compound, symmetry, system, expt., functional, remark, result
Zr2WTiSi4, Pm, -2.4% uniaxial strain along [100], -, SevenNet-l3i5 (machine-learned potential), -, volume 15.9 Å³/atom
RbPbI2Br, Pmmm, -, -, optB88-vdW, -, volume 44.2 Å³/atom
Ni3SSe2, Cmcm, -, -, DFT (PBE), -, volume 17.4 Å³/atom
Zr2Se3S, -, "ultrathin sheet, +3% biaxial strain in its plane", -, MS2, -, mean electron effective mass 0.52 m_e
NaAgSc2Te4, P4/mmm, -, -, DFT (PBE), -, volume 26.9 Å³/atom
InGaPSb, P3m1, -, -, PET-MAD-S 1.6 (machine-learned potential), without LO-TO splitting, highest zone-center phonon frequency 325 cm-1
NbSe2, -, "sheet, +2% biaxial strain in its plane", -, DFT (PBE), -, work function 5.60 eV
TaVO5, Pmm2, -, -, DFT (PBEsol), -, calculated smallest direct gap 1.195 eV
Mn2FeNi3, Pmmm, +2.25% shear strain between [010] and [100], -, RPBE, -, net magnetic moment 1.95 μB/atom
InAlPSb, P-4m2, -2% uniaxial strain along [100], -, DFT (PBEsol), -, "energy relative to the unstrained cell 2.906 meV/atom; uniaxial stress, positive in tension -1.670 GPa"
Ge2Si5C5, Cm, at 4 GPa, -, r2SCAN meta-GGA, "doubtful: the cells may differ in a second way, such as a distortion that only some of them made, so their differences needn't come from the stated change", lattice constant a 17.91 Å; lattice constant b 2.617 Å; lattice constant c 6.614 Å; density 3.782 g/cm³; shortest distance from Si to its first shell of neighbours 1.796 Å; longest distance from Si to its first shell of neighbours 2.617 Å
InN, F-43m, +1% uniaxial strain along [111], -, GFN1-xTB (tight binding), -, "energy relative to the unstrained cell 0.496 meV/atom; uniaxial stress, positive in tension 0.931 GPa"
LiBiBr4, R-3m, -, -, PET-MAD-S 1.6+D3(BJ) (machine-learned potential), -, elastic constant C44 14.65 GPa
beta-GaSe, -, -2.25% biaxial strain in the (0001) plane, unstrained GaSe (P63/mmc): volume 24.13 Å³/atom (diffraction), PET-MAD-S 1.6+D3(BJ) (machine-learned potential), -, volume 23.6 Å³/atom
Cd4SSeTe2, Pm, +1% uniaxial strain along [010], -, DFT (PBE), -, volume 31.8 Å³/atom
HgGa5, P-6m2, -, -, DFT (PBEsol), -, density of states within about 0.2 eV of the Fermi level 0.354 states/eV per atom
MgZn2O3, I-4m2, "+2.4% biaxial strain in the (001) plane, other dimensions held", -, SevenNet-l3i5 (machine-learned potential), -, lowest optical phonon at the zone centre (negative if imaginary) 121.2 cm⁻¹
InGaP2, P3m1, "+1.6% biaxial strain in the (0001) plane, other dimensions held", "unstrained InGaP2 (alloy, F-43m): highest zone-centre phonon 372 cm⁻¹ (infrared transmission)", DFT (PBE), without LO-TO splitting, highest zone-center phonon frequency 328 cm-1
rutile TiO2, P42/mnm, -, "band gap 3.05 eV (rutile, crystalline)", DFT (PBE), -, calculated band gap 1.88 eV
Mg2LuTaO6, P4/mmm, -, -, DFT (PBEsol), -, formation energy -2.39 eV/atom
Ge4NH4Br, -, ultrathin sheet, -, r2SCAN meta-GGA, -, calculated band gap 1.53 eV
CaPd5, P6/mmm, -, volume 16.15 Å³/atom (diffraction), r2SCAN meta-GGA, -, volume 17.9 Å³/atom
Zr3S, P6322, -, -, SevenNet-0 (machine-learned potential), doubtful: it relaxed to a cell whose proportions differ from the given one's by over 8%, volume 22.0 Å³/atom
GaAl5N6, P-6m2, -, -, PET-OMat-S (machine-learned potential), -, shear modulus (Hill average) 108.8 GPa; Young's modulus (Hill average) 273.3 GPa; elastic constant C11 343.4 GPa; elastic constant C12 176.6 GPa; elastic constant C13 123.0 GPa; elastic constant C33 217.1 GPa
WMo2VSeO7, Cm, -, -, r2SCAN+rVV10, doubtful: it includes the strain energy of another functional's geometry, formation energy -1.92 eV/atom
Hf3SnO8, Cmmm, -, -, SCAN, doubtful, hole mass (harmonic mean over directions) 0.858 m_e
delafossite CuGaO2, -, -, volume 11.32 Å³/atom (diffraction), PET-OMAD-S (machine-learned potential), -, volume 10.9 Å³/atom
β-tridymite SiO2, P63/mmc, -2% biaxial strain in the (11-20) plane, -, BKS (force field), -, "energy relative to the unstrained cell 10.01 meV/atom; mean in-plane stress, positive in tension -4.657 GPa"
RuCo, R-3m, -, -, DFT (PBEsol), not the ground state, net magnetic moment 0.55 μB/atom
NbVO5, Cm, +3% biaxial strain in the (001) plane, -, HSE06 hybrid DFT, -, calculated smallest direct gap 3.287 eV
Al2PAs, R3m, -, -, DFT (PBEsol), -, elastic constant C13 42.20 GPa; elastic constant C33 153.3 GPa; elastic constant C44 37.42 GPa; Poisson's ratio (Hill average) 0.273; Vickers hardness (empirical estimate) 6.415 GPa; longitudinal speed of sound in a polycrystal 6.659 km/s
InNbO4, Cmmm, -, -, SevenNet-0 (machine-learned potential), -, formation energy -2.16 eV/atom